How well do first-principles methods describe Na2Sr7Al6F34 (C2/m)?

Volume: calculated: r²SCAN 12.56 Å³/atom | experiment: 12.63 Å³/atom (diffraction)